Calculated properties

## AgZnGaS3 (space group Cm), (010) surface plane, 7.6 Å film
r2SCAN results
VBM depth below vacuum: 6.20 eV

## NaCdSbS3 (space group C2/c), (001) surface plane, 16.5 Å film
HISS results
VBM depth below vacuum: 5.67 eV

## CaAg2S2 (space group P-3m1), (11-20) surface plane, 8.3 Å film
PBEsol results
VBM depth below vacuum: 4.64 eV

## BiSb3Te6, (010) film, about 8 Å thick (on the ordered crystal's own axes)
HSE06 results
VBM depth below vacuum: 5.18 eV

## MgPb2Sn2S5 (space group R3m), (11-20) surface plane, 6.0 Å film
PBEsol results
VBM depth below vacuum: 4.34 eV

## CaAl2Se4 (space group I422), (100) surface plane, 11.2 Å film
PBEsol results
VBM depth below vacuum: 6.13 eV

## TlTaSe3 (space group Pnma), (001) surface plane, 14.7 Å film
PBEsol results
VBM depth below vacuum: 5.04 eV

## TeSe5 (space group C2), (100) surface plane, 21.1 Å film
rev-vdW-DF2 results
VBM depth below vacuum: 5.64 eV

## HfSnS4, substitutional phosphorus on the sulfur site (next to 1 Hf and 2 Sn) in a sheet, 12.5% P
HISS results
remark: doubtful
VBM depth below vacuum: 7.29 eV

## vacancy-ordered double perovskite rubidium hexabromopalladate, (110) surface plane, 3.6 Å film
r2SCAN results
VBM depth below vacuum: 6.60 eV

## MgCuP (space group F-43m), (110) surface, 8.2 Å film
PBEsol results
VBM depth below vacuum: 3.47 eV

## MnPdO4, substitutional chlorine on the oxygen site (next to 2 Mn and 1 Pd) in a sheet, 1 in 24
HSEsol results
remark: not the ground state; doubtful
VBM depth below vacuum: 7.04 eV

## chromium(II) bromide (space group P42/mnm), (001) surface plane, 7.5 Å film
HSE06 results
VBM depth below vacuum: 6.50 eV

## gallium vanadate (space group C2/m), (001) surface plane, 6.2 Å film
HSE06 results
VBM depth below vacuum: 7.89 eV

## La2STe2 (space group Cmc21), (110) surface plane, 8.7 Å film
N12-SX results
VBM depth below vacuum: 5.18 eV

## Hf3Zr2S4Se6 (space group Cm), ultrathin sheet, 1 layer
sX-LDA results
remark: doubtful
VBM depth below vacuum: 6.42 eV

## ZrPtSSe3 (space group Pm), ultrathin sheet, 3 layers
r2SCAN+D3(BJ) results
remark: doubtful
VBM depth below vacuum: 5.35 eV

## SmSeO3Cl (space group Pnma), (010) surface plane, 3.6 Å film
PBEsol results
VBM depth below vacuum: 6.22 eV

## CsKPdH4 (space group I-4m2), (100) surface, 9.1 Å film
r2SCAN results
VBM depth below vacuum: 4.50 eV

## orthorhombic Sb2Se3 (space group Pnma), sheet, 2 layers
r2SCAN+rVV10 results
VBM depth below vacuum: 5.21 eV
experiment: Sb2Se3 (orthorhombic, Pbnm setting, Pnma): ionisation energy = 5.13 eV ((100) face, XPS valence band edge and secondary electron cut-off)

## ScWN3 (space group P21/m), (010) surface, 5.2 Å film
TM results
VBM depth below vacuum: 4.24 eV

## Hf2S2SeTe (space group Pm), ultrathin sheet, 1 layer
r2SCAN+D3(BJ) results
VBM depth below vacuum: 5.21 eV

## Al5P4As (space group Cm), (010) surface plane, 5.8 Å film
r2SCAN+D4 results
VBM depth below vacuum: 5.73 eV

## BiGaO3 (space group P21/c), (001) surface plane, 15.1 Å film
r2SCAN results
VBM depth below vacuum: 5.94 eV

## hexagonal cadmium telluride, (10-10) surface plane, 7.9 Å film
PBE0@PBE results
VBM depth below vacuum: 6.14 eV
experiment: CdTe (F-43m): ionisation energy = 5.8 eV

## Cs3H2F (space group Immm), (001) surface, 19.6 Å film
r2SCAN results
VBM depth below vacuum: 3.16 eV

## rutile MgF2 (space group P42/mnm), (101) surface, 12.8 Å film
PBEsol results
VBM depth below vacuum: 8.37 eV

## HgZnS2 (space group Pna21), (010) surface plane, 7.9 Å film
PBEsol results
VBM depth below vacuum: 5.95 eV

## Mn2CuAs2O8 (space group P-1), (001) surface plane, 6.2 Å film
r2SCAN+rVV10 results
VBM depth below vacuum: 6.38 eV

## BaAgBiTe3 (space group P21/m), (010) surface plane, 9.0 Å film
HLE16 results
VBM depth below vacuum: 5.83 eV

## CaTlTeI, substitutional selenium on the iodine site in a sheet, 1 in 9
HISS results
remark: doubtful
VBM depth below vacuum: 6.57 eV

## CdZn4Se2Te3 (space group Cm), (010) surface plane, 4.2 Å film
HISS results
VBM depth below vacuum: 6.37 eV